First-principles data

Crystal & Symmetry & System & Theory & Result & lab value \\
\hline
CuPt-ordered In$_2$AsSb & No. 160 & pressurized to 2 GPa & DFT-r2SCAN & lattice constant a 4.425 Å; lattice constant c 21.71 Å; density 5.769 g/cm³; mean distance to the nearest neighbour 2.665 Å; shortest distance from In to its first shell of neighbours 2.617 Å; longest distance from In to its first shell of neighbours 2.801 Å & - \\
monoclinic Ta$_3$Nb$_2$VAs$_3$P$_3$ & No. 5 & +1.5% [001] uniaxial strain & DFT-r2SCAN & lattice constant a 4.766 Å; lattice constant b 11.45 Å; lattice constant c 7.634 Å; density 9.247 g/cm³; mean distance to the nearest neighbour 2.529 Å; shortest distance from As to its first shell of neighbours 2.554 Å & - \\
tetragonal AuCu$_2$Li & No. 119 & (110) in-plane biaxial strain of +2.4% & DFT-r2SCAN & lattice constant a 3.768 Å; lattice constant c 7.651 Å; density 10.13 g/cm³; mean distance to the nearest neighbour 2.611 Å; shortest distance from Au to its first shell of neighbours 2.611 Å; longest distance from Au to its first shell of neighbours 2.716 Å & - \\
orthorhombic In$_5$PSb$_4$ & No. 65 & pressurized to 1 GPa & DFT-r2SCAN & lattice constant a 5.687 Å; lattice constant b 23.53 Å; lattice constant c 4.025 Å; density 6.733 g/cm³; mean distance to the nearest neighbour 2.963 Å; shortest distance from Sb to its first shell of neighbours 3.015 Å & - \\
Au3AgIn5 & I-4m2 & - & DFT-r2SCAN & lattice constant a 4.636 Å; lattice constant c 19.37 Å; density 10.15 g/cm³; mean distance to the nearest neighbour 2.802 Å & - \\
orthorhombic SrCuInS$_3$ & No. 63 & - & DFT-r2SCAN & lattice constant a 3.887 Å; lattice constant b 12.73 Å; lattice constant c 10.11 Å; density 4.806 g/cm³; mean distance to the nearest neighbour 2.496 Å; shortest distance from Cu to its first shell of neighbours 2.329 Å & - \\
tetragonal LaNi$_9$Si$_2$ & No. 141 & - & DFT-PBE & lattice constant a 9.847 Å; lattice constant c 6.219 Å & - \\
orthorhombic GaTaO$_4$ & No. 65 & - & DFT-HSE06 & lattice constant a 6.464 Å; lattice constant b 6.685 Å; lattice constant c 3.023 Å; density 8.001 g/cm³; mean distance to the nearest neighbour 1.974 Å & - \\
monoclinic YScO$_4$ & No. 8 & (001) in-plane biaxial strain of +0.5% & DFT-HSE06 & lattice constant a 6.725 Å; lattice constant b 3.561 Å; lattice constant c 5.919 Å; density 4.660 g/cm³; mean distance to the nearest neighbour 1.916 Å; shortest distance from O to its first shell of neighbours 1.446 Å & - \\
Cu3Mo13 & Amm2 & - & DFT-r2SCAN & lattice constant a 6.308 Å; lattice constant b 8.776 Å; lattice constant c 8.688 Å; density 9.929 g/cm³; mean distance to the nearest neighbour 2.648 Å & - \\
AsOF & P21 & +0.5% biaxial strain in the (010) plane & rev-vdW-DF2 & lattice constant a 4.022 Å; lattice constant b 4.396 Å; lattice constant c 5.661 Å; density 3.666 g/cm³; mean distance to the nearest neighbour 1.814 Å; shortest distance from F to its first shell of neighbours 1.824 Å & - \\
monoclinic TiSiGe & No. 13 & (010) in-plane biaxial strain of -4.5% & DFT-r2SCAN & lattice constant a 4.656 Å; lattice constant b 8.784 Å; lattice constant c 4.652 Å; density 5.961 g/cm³; mean distance to the nearest neighbour 2.536 Å; shortest distance from Ti to its first shell of neighbours 2.542 Å & - \\
CoGaAl & P42/mmc & +1% uniaxial strain along [001] & DFT-r2SCAN & lattice constant a 4.069 Å; lattice constant c 5.289 Å; density 5.902 g/cm³; mean distance to the nearest neighbour 2.426 Å; shortest distance from Co to its first shell of neighbours 2.426 Å; longest distance from Co to its first shell of neighbours 2.645 Å & - \\
Ru3CoNiAl5 & P4mm & at 8 GPa & DFT-r2SCAN & lattice constant a 2.917 Å; lattice constant c 14.32 Å; density 7.575 g/cm³; mean distance to the nearest neighbour 2.499 Å; shortest distance from Ru to its first shell of neighbours 2.496 Å; longest distance from Ru to its first shell of neighbours 3.008 Å & - \\
trigonal Nb$_2$MoReSe$_8$ & No. 156 & (0001) in-plane biaxial strain of -2% & r2SCAN+rVV10 & lattice constant a 3.340 Å; lattice constant c 25.75 Å; density 7.341 g/cm³; mean distance to the nearest neighbour 2.544 Å; shortest distance from Mo to its first shell of neighbours 2.533 Å; longest distance from Mo to its first shell of neighbours 2.538 Å & - \\
rhombohedral RbRuF$_6$ & No. 166 & - & DFT-r2SCAN & lattice constant a 7.680 Å; lattice constant c 7.531 Å; density 3.891 g/cm³; mean distance to the nearest neighbour 2.005 Å & - \\
SrAuSn2 & Cmcm & - & DFT-r2SCAN & lattice constant a 4.708 Å; lattice constant b 20.29 Å; lattice constant c 4.636 Å; density 7.827 g/cm³; mean distance to the nearest neighbour 2.930 Å; shortest distance from Au to its first shell of neighbours 2.675 Å & - \\
triclinic Mn$_2$Co$_2$Nb$_2$O$_9$ & No. 1 & - & PBE+U & lattice constant a 5.316 Å; lattice constant b 5.320 Å; lattice constant c 14.27 Å & - \\
Pt7Ni4 & P-1 & - & DFT-PBEsol & lattice constant a 4.601 Å; lattice constant b 4.661 Å; lattice constant c 7.070 Å; density 17.86 g/cm³; mean distance to the nearest neighbour 2.626 Å; shortest distance from Pt to its first shell of neighbours 2.611 Å & - \\
BaSrCa2Te8 & P422 & - & DFT-HSE06 & lattice constant a 6.980 Å; lattice constant c 8.395 Å; density 5.383 g/cm³; mean distance to the nearest neighbour 2.988 Å & - \\
monoclinic C$_4$H$_3$N$_3$ & No. 7 & - & HSE06+D3 & lattice constant a 5.684 Å; lattice constant c 10.15 Å; density 1.420 g/cm³; mean distance to the nearest neighbour 1.137 Å; β of the conventional cell 97.70 °; shortest distance from H to its first shell of neighbours 1.029 Å & a = 5.723, b = 3.696, c = 10.244 Å (158 K, on the paper's own axes) \\
monoclinic V$_3$Te$_2$Se$_2$ & No. 12 & moments aligned ferromagnetically & DFT-PBEsol & lattice constant a 13.70 Å; lattice constant b 3.474 Å; lattice constant c 6.329 Å; density 7.027 g/cm³; mean distance to the nearest neighbour 2.500 Å; β of the conventional cell 117.3 ° & - \\
tetragonal Ti$_8$AgPdZn$_2$ & No. 139 & +1% [001] uniaxial strain & DFT-r2SCAN & lattice constant a 4.215 Å; lattice constant c 22.04 Å; density 6.175 g/cm³; mean distance to the nearest neighbour 2.779 Å; shortest distance from Ag to its first shell of neighbours 2.834 Å; longest distance from Ag to its first shell of neighbours 2.980 Å & - \\
rhombohedral BaTl$_2$Se$_2$O$_8$ & No. 166 & - & DFT-HSE06 & lattice constant a 5.929 Å; lattice constant c 22.81 Å; density 5.969 g/cm³; mean distance to the nearest neighbour 1.903 Å; shortest distance from O to its first shell of neighbours 1.639 Å; longest distance from O to its first shell of neighbours 1.642 Å & - \\
HfZr2N & Cmc21 & -4.5% biaxial strain in the (010) plane & DFT-r2SCAN & lattice constant a 3.087 Å; lattice constant b 17.60 Å; lattice constant c 4.965 Å; density 9.233 g/cm³; mean distance to the nearest neighbour 2.208 Å; shortest distance from N to its first shell of neighbours 2.145 Å & - \\
HI3 & P21/m & - & HSE06+D3 & lattice constant a 6.027 Å; lattice constant b 4.635 Å; lattice constant c 12.57 Å; density 3.732 g/cm³; mean distance to the nearest neighbour 2.141 Å; β of the conventional cell 104.7 ° & - \\
tetragonal Sr$_3$Sc$_2$O$_6$ & No. 139 & - & DFT-r2SCAN & lattice constant a 4.067 Å; lattice constant c 20.11 Å; density 4.479 g/cm³; mean distance to the nearest neighbour 2.143 Å; shortest distance from Sc to its first shell of neighbours 1.960 Å; longest distance from Sc to its first shell of neighbours 2.069 Å & - \\
monoclinic HfTiTa$_2$Si$_8$ & No. 3 & - & DFT-r2SCAN & lattice constant a 4.855 Å; lattice constant b 8.403 Å; lattice constant c 4.955 Å; density 7.652 g/cm³; mean distance to the nearest neighbour 2.555 Å; β of the conventional cell 119.2 ° & - \\
FeSn4 & P4/mcc & +1.5% biaxial strain in the (001) plane & DFT-PBEsol & lattice constant a 6.204 Å; lattice constant c 5.802 Å; density 7.892 g/cm³; mean distance to the nearest neighbour 2.674 Å; shortest distance from Sn to its first shell of neighbours 2.674 Å; longest distance from Sn to its first shell of neighbours 2.674 Å & - \\
monoclinic SbAlCl$_6$ & No. 12 & - & HSE06+D3 & lattice constant a 14.72 Å; lattice constant b 11.52 Å; lattice constant c 6.495 Å; density 2.325 g/cm³; mean distance to the nearest neighbour 2.206 Å; β of the conventional cell 110.4 ° & - \\
hexagonal Ni$_3$In & No. 194 & pressurized to 16 GPa & DFT-r2SCAN & lattice constant a 5.142 Å; lattice constant c 4.092 Å; density 10.31 g/cm³; mean distance to the nearest neighbour 2.467 Å; shortest distance from Ni to its first shell of neighbours 2.432 Å; longest distance from Ni to its first shell of neighbours 2.711 Å & Ni3In (P63/mmc) at ambient pressure: a = 5.332, c = 4.234 Å \\
PbGe3Si14C2 & Pm & - & DFT-r2SCAN & lattice constant a 6.566 Å; lattice constant b 3.797 Å; lattice constant c 15.71 Å; density 3.605 g/cm³; mean distance to the nearest neighbour 2.244 Å; β of the conventional cell 97.93 ° & - \\